First-principles data

## 1T-MnLi2O2, (0001) slab, film thickness 5.2 Å
PW91 results
ionisation energy: 1.73 eV

## rock-salt ZnO (Fm-3m), (110) surface, 6.1 Å film
PBE results
ionisation energy: 5.25 eV
lab value: ZnO (P63mc): ionisation energy 7.82 eV (photoemission threshold)

## Bi3SbTe6 (Cm), freestanding sheet, 2-layer
PBE+D3(BJ) results
remark: doubtful
ionisation energy: 4.92 eV

## SnGeSi (C2/m), (100) slab, 18.6 Å thick hydrogen-passivated film
LDA results
ionisation energy: 4.46 eV

## W2MoS5Se, neutral W vacancy (next to 5 S and 1 Se) in a sheet, 27-atom cell
PBE results
remark: doubtful
ionisation energy: 5.54 eV

## γ-GaSe (R3m), sheet, 4 layers
r2SCAN+rVV10 results
remark: doubtful
ionisation energy: 5.43 eV
lab value: GaSe (P-6m2): ionisation energy 5.4 eV (ultraviolet photoemission in ultrahigh vacuum)

## Fe2Mg2Cl2I5Br, freestanding sheet
r²SCAN results
ionisation energy: 5.50 eV

## CuPt-ordered In2PAs (R3m), (11-20) surface, 4.2 Å film
PBE+D3(BJ) results
ionisation energy: 5.16 eV

## cubic indium phosphide (F-43m), (110) slab, film thickness 12.6 Å
PBE results
ionisation energy: 5.20 eV
lab value: ionisation energy 5.77 eV (single crystal, (110) face, 1x1 surface)

## SiGe (P-6m2), (11-20) slab, 5.9 Å thick hydrogen-passivated film
r²SCAN results
ionisation energy: 5.23 eV

## 2H-zinc sulfide, (10-10) slab, film thickness 6.6 Å
WC results
ionisation energy: 5.88 eV
lab value: ZnS (phase not stated): ionisation energy 7.5 eV (photothreshold)

## ZnWO4 (zinc tungstate) (C2/c), freestanding sheet, 1L
LDA results
ionisation energy: 7.88 eV